Simulation summary

Formula, Symmetry, Case, Theory, Remark, Result, measured
Mo1 Se1 Te1, -, "2D form, uniaxial ΔL/L0 = +2.4% along the in-plane direction orthogonal to a shortest lattice vector", GGA-PBE, -, "E_strained − E_unstrained 4.869 meV per atom; σ2D (uniaxial, tensile positive) 1.946 N/m", -
Mo3 Se3 Te5 W1, #156, -, vdW-DF-C09, -, theoretical band gap 0.4 eV, -
Se3 Te5 Ti4, #6, -, r2SCAN+D3(BJ), -, ⟨d⟩ from the Ti site to its 8 NNs 2.905 Å, -
Fe2 O14 P4 Sr1, #2, under biaxial strain of -1.5% in the (001) plane, GGA-PBEsol, not the ground state, average volume per atom 12 Å^3/atom, "unstrained Fe2 O14 P4 Sr1 (P-1): volume = 12.15 Å³/atom (298 K, diffraction)"
In1 N6 Sc5, #65, "+1.5% biaxial strain parallel to (100), zero out-of-plane strain", optB88-vdW, doubtful, directionally averaged hole effective mass (harmonic mean) 0.342 mₑ, -
C4 Nb1 Ta1 W2, #10, -, PET-OMat-S (machine-learned potential), without LO-TO splitting, highest optical phonon frequency at Γ 666 1/cm, -
TaNbN2, C2/m, -1.5% biaxial strain in the (001) plane, revPBE, -, theoretical band gap 0.0 eV, -
Al2 Ga1 In1 O6, #146, "-3.6% biaxial strain parallel to (0001), zero out-of-plane strain", GW (G₀W₀@PBE), -, theoretical direct band gap 5.633 eV, -